PBE predicts that the (11-20) face of Al5PAs4 (space group R3m, No. 160) (8.0 Å thick film) has a surface energy of 0.72 J/m².
PBEsol gives YTaO4 (space group I-4m2, No. 119) a lattice constant a of 3.976 Å, a lattice constant c of 11.01 Å, a density of 6.373 g/cm³, a mean distance to the nearest neighbour of 2.005 Å and a mean distance from Ta to its 6 nearest neighbours of 1.991 Å. Experimentally, YTaO4 (phase not stated) has a density of 7.5 g/cm³ (Nb-activated phosphor).
LDA gives rock-salt MgSe a mean electron effective mass of 0.28 electron masses.
LDA gives the (11-20) face of Pb3Si5 (space group R3m, No. 160) (4.3 Å thick film) an ionization potential of 4.60 eV.
PBE predicts that the (11-20) surface of 2H-BaMnO3 (space group P63/mmc) (5.8 Å film) (remark: not the ground state) has a theoretical band gap of 0.43 eV.
PBE predicts that the (10-10) face of ZnO (14.2 Å thick film) has an electron affinity of 4.98 eV. Experiment gives the (10-10) surface of ZnO (P63mc) an electron affinity of 4.6 eV ((10-10) face).
LDA predicts that Pb_In in InN (1/18 substitution) has a substitution energy of 1.77 eV.
PBE gives V_N^{×} (site 3 of 3) in B5N3As2 (space group R3m, No. 160) (40-atom supercell, elemental reference states) (remark: doubtful: it includes the strain energy of another functional's geometry) a formation energy of 0.65 eV.
r2SCAN predicts that zinc-blende SiGe has a volume of 21.3 Å³ per atom.
HSE06 gives InTe (space group P63/mmc) a theoretical smallest direct gap of 0.942 eV. Experimentally, InTe (P63/mmc) has a band gap of 1.8 eV (film, 2 layers, scanning tunnelling spectroscopy).
HSE06@PBE predicts that the (010) surface of iridarsenite (IrAs2) (space group P21/c) (6.1 Å film) has an electron affinity of 4.45 eV.
r2SCAN+rVV10 predicts that SnPS3 (space group R-3, No. 148) (remark: doubtful: differences from other cells or methods may come from unequal k-meshes, smearings or other settings) has a hole mass (harmonic mean over directions) of 0.681 m_e.
LDA gives the (010) surface of Na5LiC6 (space group Imm2) (6.1 Å film) a theoretical band gap of 3.40 eV.
PBE gives the (11-20) face of Na3YCl6 (space group R-3, No. 148) (14.1 Å thick film) (remark: doubtful: it includes the strain energy of another functional's geometry) a surface energy of 0.28 J/m².
r2SCAN gives W2TiSnS8 (space group C2/m, No. 12) a theoretical band gap of 0.00 eV.
PBE predicts that the (11-20) face of Zn5S3Se2 (space group R3m, No. 160) (5.8 Å thick film) has an ionization potential of 5.84 eV.
SevenNet-l3i5 (machine-learned potential) predicts that the (11-20) face of SrCa4S5 (space group R-3m, No. 166) (8.1 Å thick film) has a surface energy of 0.84 J/m².
PBE gives the (110) face of Fe2PtNi (space group Pmmm, No. 47) (6.4 Å thick film) a density of states within about 0.2 eV of the Fermi level of 0.889 states/eV per atom, a spin polarisation near the Fermi level of -68.38 % and a largest spin moment on one atom of 2.956 μB.
PBE+D3(BJ) predicts that As_Se (site 2 of 6) in Ta2Se3Te (space group P3m1, No. 156) (1/18 substitution) has a lattice constant a of 3.488 Å, a lattice constant c of 24.95 Å, a mean distance from the doped site to its 3 nearest neighbours of 2.572 Å and a change in volume per atom of -0.270 %.
PBE gives Ga_Si (10-fold site) in PdCuSi2Ge2 (space group R3m, No. 160) (1/8 substitution) a lattice constant a of 4.218 Å, a lattice constant c of 19.88 Å, a mean distance from the doped site to its 10 nearest neighbours of 2.785 Å and a change in volume per atom of 0.421 %.
PBEsol gives MgAg (space group R-3m, No. 166) a density of states within about 0.4 eV of the Fermi level of 0.295 states/eV per atom.
PBE gives the (110) face of CsCl-type RhAl (8.5 Å thick film) a mean distance to the nearest neighbour of 2.554 Å, a distance between the film's outermost nuclei of 6.471 Å and a shortest distance between two atoms of 2.514 Å.
PBE+D3(BJ) predicts that Ta2Se (space group P4/nmm, No. 129) has a density of states within about 0.4 eV of the Fermi level of 0.529 states/eV per atom.
optB86b-vdW predicts that the (100) face of LaPd2As2 (space group I4/mmm, No. 139) (8.7 Å thick film) has a theoretical band gap of 0.00 eV. In experiments on bulk LaPd2As2 (ThCr2Si2 type, collapsed tetragonal, I4/mmm), the band gap is 0 eV (a metal, no gap).